DFT results

Crystal & Space group & Theory & Remark & ω$_{max}$(Γ) [cm-1] & experiment \\
\hline
Co1 Na6 S4 & P6$_{3}$mc & r2SCAN & without LO-TO splitting & 306 & - \\
TiZrBa$_{2}$O$_{6}$ & No. 225 & r2SCAN & without LO-TO splitting & 779 & - \\
CrFeTeO$_{6}$ & No. 102 & r2SCAN+U & without LO-TO splitting & 776 & - \\
Hf2Pd2AlSb & I-42d & r2SCAN & without LO-TO splitting & 297 & - \\
MnTeO$_{3}$ & No. 62 & r2SCAN+U & without LO-TO splitting & 706 & - \\
alpha-Dy$_{2}$S$_{3}$ & - & r2SCAN & without LO-TO splitting & 345 & - \\
NiAs-type MoN & - & r2SCAN & has imaginary modes; without LO-TO splitting & 610 & - \\
TiMgO$_{3}$ & No. 140 & r2SCAN & has imaginary modes; without LO-TO splitting & 900 & TiMgO3 (R-3): highest zone-centre phonon 714 cm⁻¹ (powder, 293 K, Raman spectroscopy) \\
Ag$_{2}$Ba$_{3}$Te$_{4}$ & No. 12 & r2SCAN+rVV10 & without LO-TO splitting & 129 & - \\
Cd$_{2}$K$_{2}$Te$_{2}$Se & No. 12 & r2SCAN+rVV10 & has imaginary modes; without LO-TO splitting & 217 & - \\
LaRh2O6 & P-31m & r2SCAN & without LO-TO splitting & 666 & - \\
HfMgN$_{2}$ & No. 141 & r2SCAN & without LO-TO splitting & 576 & - \\
Fe$_{2}$SrO$_{4}$ & No. 11 & r2SCAN+U & without LO-TO splitting & 579 & - \\
chalcomenite (CuSeO$_{3}$·2H$_{2}$O) & - & r2SCAN & without LO-TO splitting & 3632 & - \\
WCr$_{2}$Ba$_{3}$O$_{9}$ & No. 194 & r2SCAN+U & without LO-TO splitting & 817 & - \\
Np$_{2}$Se$_{5}$ & No. 137 & r2SCAN & without LO-TO splitting & 173 & - \\